* orthorhombic ZrO₂ (Pca21, No. 29) with 12.5% of its cations replaced by Y, one (001) cation plane being filled before the adjacent one is started, and 3.12% of its O sites left vacant to balance the charge, Zr₂₈Y₄O₆₂ cell at its equilibrium lattice parameters: r2SCAN (remark: the polar phase is strongly distorted) a-axis lattice constant 5.251 angstrom, lattice parameter b 5.124 angstrom, lattice constant c 5.153 angstrom
* LiAuSn in P6₃/mmc: r2SCAN cell parameter a 4.703 angstrom, lattice parameter c 6.063 angstrom; vs lab value: a = 4.671, c = 6.037 Å (diffraction)
* calcium-substituted bulk Al₀.₆₇Sc₀.₃₃N in the graphite-like hexagonal phase (sheets held planar, 18.8% of cations substituted, compensated by removing 6.25% of the nitrogen), fully relaxed Al₂₃Sc₁₆Ca₉N₄₅ supercell, one special quasi-random structure: LDA (remark: not checked against measurements) a-axis lattice constant 3.514 angstrom, lattice constant c 4.415 angstrom
* Yb-doped rocksalt AlN with 25% of the cation sites substituted, fully relaxed Al₃₆Yb₁₂N₄₈ supercell, one special quasi-random structure: r2SCAN (remark: not checked against measurements) a-axis lattice constant 4.286 angstrom
* NaCl-type GaN with magnesium substituting for 6.25% of the cations and charge-balancing vacancies at 2.08% of the nitrogen positions, fully relaxed Ga₄₅Mg₃N₄₇ supercell, one special quasi-random structure: LDA (remark: not checked against measurements) a-axis lattice constant 4.194 angstrom
* Gd-doped layered hexagonal AlN (25% of cation sites, layers held flat), fully relaxed Al₃₆Gd₁₂N₄₈ supercell, one special quasi-random structure: r2SCAN (remark: not checked against measurements) a-axis lattice constant 3.480 angstrom, lattice constant c 4.531 angstrom
* wz-Al₀.₇₅Sc₀.₂₅N with Hf and compensating vacancies on 6.25% and 2.08% of the cation lattice sites, respectively, (0001) layer biaxially strained by +1%, one Al₃₂Sc₁₂Hf₃N₄₈ quasirandom cell, no configurational averaging: r2SCAN+rVV10 (remark: not checked against measurements) a-axis lattice constant 3.306 angstrom, lattice constant c 4.866 angstrom
* Si-alloyed anatase TiO₂ with 1 Si on the Ti sublattice per 8 formula units, (101) film at +2% biaxial strain, space group Cm, the ideal anatase cell's axes: PBEsol (remark: not checked against measurements) a-axis lattice constant 3.684 angstrom, b 3.803 angstrom, lattice parameter c 9.622 angstrom, formula-unit volume 33.69 Å3, maximum deviation from 90° of the angles between lattice vectors 1.6 deg
* In-substituted polar orthorhombic ZrO₂ with In on 6.25% of cation sites and 1.56% of the O sites vacant to compensate it, (111) layer biaxially strained by 0%, one Zr₃₀In₂O₆₃ quasirandom cell, no configurational averaging: r2SCAN (remark: not checked against measurements) a-axis lattice constant 5.293 angstrom, lattice parameter b 5.080 angstrom, lattice constant c 5.109 angstrom
* polar o-phase (Pca21) Hf₀.₅Zr₀.₅O₂ containing uncompensated O vacancies at a site concentration of 1.56%, (111) layer biaxially strained by 0%, one Hf₁₆Zr₁₆O₆₃ quasirandom cell, no configurational averaging: LDA (remark: not checked against measurements) a-axis lattice constant 5.196 angstrom, lattice parameter b 5.000 angstrom, lattice constant c 5.004 angstrom
* Rh4Pb5 in Fmmm, axes a < b < c: r2SCAN cell parameter a 5.779 angstrom, b 9.892 angstrom, lattice parameter c 26.710 angstrom; vs lab value: a = 5.711, b = 9.84, c = 26.51 Å (diffraction, on the paper's own axes)
* polar orthorhombic (Pca21) HfO2 with Sc on 18.8% of the cation sites and compensating vacancies on 4.69% of the O sites, stress-free, one quasi-random Hf26Sc6O61 cell: r2SCAN+rVV10 (remark: not checked against measurements; the polar phase is strongly distorted; a more distorted form of the stress-free polar phase is lower) a-axis lattice constant 5.166 angstrom, lattice parameter b 5.037 angstrom, lattice constant c 5.062 angstrom
* wurtzite-type Al₀.₇₅Sc₀.₂₅N with calcium substituted on 8.33% and hafnium on 8.33% of the cation sites, fully relaxed Al₂₈Sc₁₂Hf₄Ca₄N₄₈ supercell, one special quasi-random structure: LDA (remark: not checked against measurements) a-axis lattice constant 3.318 angstrom, lattice constant c 4.926 angstrom
* layered hexagonal (held flat) AlN with Mg on 4.17% of the cation sites and Sn on 4.17% of the cation sites, stress-free, one quasi-random Al44Mg2Sn2N48 cell: r2SCAN (remark: not checked against measurements) a-axis lattice constant 3.318 angstrom, lattice constant c 4.193 angstrom
* zinc-substituted bulk Al₀.₇₅Sc₀.₂₅N in the graphite-like hexagonal phase (sheets held planar, 6.25% of cations substituted, compensated by removing 2.08% of the nitrogen), fully relaxed Al₃₃Sc₁₂Zn₃N₄₇ supercell, one special quasi-random structure: r2SCAN+rVV10 (remark: not checked against measurements) a-axis lattice constant 3.419 angstrom, lattice constant c 4.241 angstrom
* wurtzite-type GaN with zinc substituted on 16.7% and silicon on 16.7% of the cation sites, (0001) layer biaxially strained by +2%, one Ga₃₂Zn₈Si₈N₄₈ quasirandom cell, no configurational averaging: LDA (remark: not checked against measurements) a-axis lattice constant 3.186 angstrom, lattice constant c 5.041 angstrom